DFT-PBE gives RbPbBr₂I (No. 123) a calculated band gap of 1.5 eV. DFT-PBE gives cesium silver antimony chloride double perovskite (No. 225) (+3% biaxial strain parallel to (001)) a calculated band gap of 1.3 eV. PBE0@PBE gives Li₅Cl₄Br (No. 71) (at 5 GPa) a calculated band gap of 8.0 eV. PBE+U gives rhombohedral BiFeO3 (R3c) a calculated band gap of 2.2 eV. Measurements on InS (β, orthorhombic, Pnnm) find a band gap of 2.07 eV (indirect). PBE0@PBE predicts that InS (P-6m2) has a calculated band gap of 2.1 eV. DFT (r2SCAN) predicts that BiInGa₂O₆ (No. 164) has a calculated band gap of 1.3 eV. rSCAN gives H₃Cu₂O₃Cl (No. 166) a calculated band gap of 0.0 eV. DFT (r2SCAN) predicts that Mg₂Zn₂S₃Se (No. 1) (P1 configuration, 67% heteroatomic pairs) has a calculated band gap of 2.8 eV. DFT-PBE gives yttrium orthoaluminate (No. 148) a calculated band gap of 4.8 eV. Measurements on WO3 (P21/c) find a band gap of 2.7 eV (n-type). hybrid DFT (HSE06) gives tungsten(VI) oxide (No. 129) a calculated band gap of 1.7 eV. PBE0 gives Na₃V₆N₁₁ (No. 100) (uniaxial strain ε = -1% along [100]) a calculated band gap of 2.4 eV. DFT-PBEsol gives Fe₄CoNi (No. 6) (sheared by +2.25% between the [100] and [010] axes) a calculated band gap of 0.0 eV. Experimentally, unstrained SiC (4H, P63mc) has a band gap of 3.23 eV (300 K). DFT-PBEsol predicts that 4H-SiC (P63mc) (+1.5% biaxial strain in the (0001) plane) has a calculated band gap of 2.1 eV. hybrid DFT (HSE06) gives Cd3ZnSe4 (P3m1) (+3% uniaxial strain along [11-20]) a calculated band gap of 1.6 eV. PW91 gives a sheet of In2Ga2SSe3 (+4.8% biaxial strain in its plane) a calculated band gap of 0.8 eV. DFT (r2SCAN) predicts that InGa2AlSb4 (Pm) has a calculated band gap of 0.7 eV. WC predicts that CdZnSi₂O₆ (No. 146) (+3% biaxial strain parallel to (0001)) has a calculated band gap of 2.7 eV. As measured, HgTe (F-43m) has a band gap of 0.0 eV (300 K). rev-vdW-DF2 gives cinnabar mercuric telluride a calculated band gap of 0.4 eV. mBJ predicts that In₂GeSiO₇ (No. 8) (+1.6% biaxial strain parallel to (100)) has a calculated band gap of 4.6 eV. In the lab, HfSe2 (P-3m1) shows a band gap of 1.13 eV (1T octahedral layered). GW (G0W0 from PBE) gives 1T-hafnium diselenide (No. 164) a calculated band gap of 0.9 eV. HSE06@PBE predicts that GaAlN₂ (No. 156) ((0001)-plane biaxial strain: +1%, cell clamped out of plane) has a calculated band gap of 4.0 eV. HSE06@PBE gives tetragonal strontium tungstate (-1.5% biaxial strain parallel to (001)) a calculated band gap of 6.3 eV. DFT (LDA) gives Ge₃SiO₈ (No. 148) ((0001)-plane biaxial strain: +2.4%, cell clamped out of plane) a calculated band gap of 1.1 eV. DFT-PBEsol predicts that MgCdZnO₃ (No. 156) has a calculated band gap of 0.5 eV.